At the LDA level, trigonal Au1 In2 Pd1 (space group P-3m1) (+1.5% biaxial strain parallel to (0001)) shows a volume of 20.7 Å³/atom.
According to HSE06, orthorhombic platinum digermanide (space group Pnnm) (+3.6% strain applied along the [001] axis) has a volume of 17.9 Å³/atom. In the lab, unstrained PtGe2 (Pnnm) shows a volume of 17.39 Å³/atom (diffraction).
According to GAM, orthorhombic Al3 Au1 Sc2 (space group Pmm2) has a volume of 18.0 Å³/atom.
At the SG4 level, tetragonal As1 Si1 Sr1 Zn2 (space group I4mm) shows a volume of 19.6 Å³/atom.